Computed values

cobalt titanium silicide (Co₂TiSi₂) in I4/mmm | BEEF-vdW | density of states within about 0.4 eV of the Fermi level 0.670 states/eV per atom
Co₄Fe intermetallic in R3̄m | r2SCAN | density of states within about 0.4 eV of the Fermi level 0.718 states/eV per atom | spin polarisation near the Fermi level -64.43 % | largest spin moment on one atom 2.840 μB
Rh3Sn in Pm-3m | PBEsol | energy of formation -0.25 eV per atom
Mg₂Zn₂Cd₂S₄TeSe in Cm, (1+1) SL | MACE-MPA-0 (machine-learned potential) | bulk modulus 48 GPa
PtCu₃ intermetallic in R3̄m | WC | calculated band gap 0.00 eV [experiment: PtCu3 (disordered fcc (A1), Fm-3m): band gap 0 eV (metallic, no gap)]
TaNb₂SiGe in Cmmm, (2+2) SL | TM | density of states within about 0.4 eV of the Fermi level 0.540 states/eV per atom
LaPd₂SbAs in P4/nmm | OFR2 | density of states within about 0.4 eV of the Fermi level 0.382 states/eV per atom
Zn₂SeS in P4̄m2, (3+3) SL | LDA | calculated band gap 1.24 eV
Mn₂AlIn intermetallic in P4/mmm | r2SCAN | density of states within about 0.4 eV of the Fermi level 0.574 states/eV per atom | spin polarisation near the Fermi level -47.13 % | largest spin moment on one atom 3.650 μB
Ag₄InGa intermetallic in Amm2, (1+1) SL | mBEEF | density of states within about 0.4 eV of the Fermi level 0.268 states/eV per atom
B₂AsP in P4̄m2, (1+1) SL | DD-PBE0 | calculated band gap 1.64 eV
Nb₂Cr₃Co intermetallic in R3̄m | HSE06 (remark: doubtful: the cells may be in different spin or electronic states, so their differences needn't come from the stated change) | density of states within about 0.4 eV of the Fermi level 0.792 states/eV per atom
Nb₂Fe intermetallic in I4/mmm | RPA@PBEsol (remark: doubtful: it includes the strain energy of another functional's geometry) | energy of formation 0.04 eV per atom
BaCaSeTe in P2₁/m | PBEsol | energy of formation -1.85 eV per atom
Li3AgH4Se4 in P2 | PBEsol | calculated band gap 2.05 eV
T-YTaO4 in I41/a | RPA@r2SCAN | energy of formation -3.52 eV per atom [experiment: YTaO4 (M' monoclinic, P2/c): formation enthalpy -2067 kJ/mol (powder, 298 K, oxide melt solution calorimetry with literature oxide enthalpies)]
rock-salt ZnS in Fm-3m | PBEsol+SOC | density of states within about 0.4 eV of the Fermi level 0.286 states/eV per atom
CuAgCd₁₀ intermetallic in P4/mmm, (1+1) SL | PBEsol | density of states within about 0.4 eV of the Fermi level 0.352 states/eV per atom
Fe₂Co₄AlGa intermetallic in P4/mmm, (1+1) SL | MACE-MPA-0 (machine-learned potential) | shear modulus (Hill average) 97.15 GPa | Young's modulus (Hill average) 253.2 GPa | Poisson's ratio (Hill average) 0.303 | longitudinal speed of sound in a polycrystal 6.621 km/s | transverse speed of sound in a polycrystal 3.519 km/s | elastic Debye temperature 515.0 K
Hf₂Au₂InGa intermetallic in R3m, (1+1) SL | HSE12 | mean electron mass 0.32 electron masses
lead tin sulfide (Pb₅SnS₆) in P4/mmm | HSE06 | volume 26.3 Å³ per atom
LiPdCu₆ intermetallic in P4/mmm, (1+1) SL | PBEsol | energy of formation -0.06 eV per atom
Ga₄P₂AsSb in I4̄ | SevenNet-0 (machine-learned potential) | energy of formation -0.31 eV per atom
molybdenum arsenide (MoAs₂) in Cmc2₁ | r2SCAN+D3(BJ) | volume 16.8 Å³ per atom [experiment: MoAs2 (C2): volume 16.77 Å³/atom (diffraction)]
Hf₂OsIn₃ intermetallic in P6₃/mmc | r2SCAN+SOC | density of states within about 0.4 eV of the Fermi level 0.577 states/eV per atom
cubic perovskite LaAlO₃ | SevenNet-l3i5 (machine-learned potential) | energy of formation -3.31 eV per atom [experiment: LaAlO3 (perovskite, R-3c): formation enthalpy -1801.6 kJ/mol (298 K)]
Sr₂H₂O₂ClBr in P3m1 | PBEsol | onset of strong absorption (10 per μm) 5.592 eV | reflectance at 589 nm 8.708 % | refractive index at 589 nm 1.837 | extinction coefficient at 589 nm 0.000 | refractive index at 193 nm 2.575 | extinction coefficient at 193 nm 0.519
Mn₂AlGa intermetallic in P4/mmm | PET-OMat-S (machine-learned potential) | energy of formation -0.23 eV per atom
La2Ni2SnSiN2 in P21/m, 2 + 2 superlattice | r2SCAN | density of states within about 0.4 eV of the Fermi level 0.406 states/eV per atom
AlVO4 in Fd-3m | HSE06 | lattice constant a 8.046 Å | density 3.620 g/cm³ | mean distance to the nearest neighbour 1.717 Å | mean distance from V to its 4 nearest neighbours 1.704 Å
gallium bismuth selenide (GaBiSe) in C2/m | rev-vdW-DF2 (remark: doubtful: the gap is so narrow that the bands may be crossed or inverted) | calculated band gap 0.13 eV
zircon-type YCrO₄ | HSE06 | largest spin moment on one atom 0.992 μB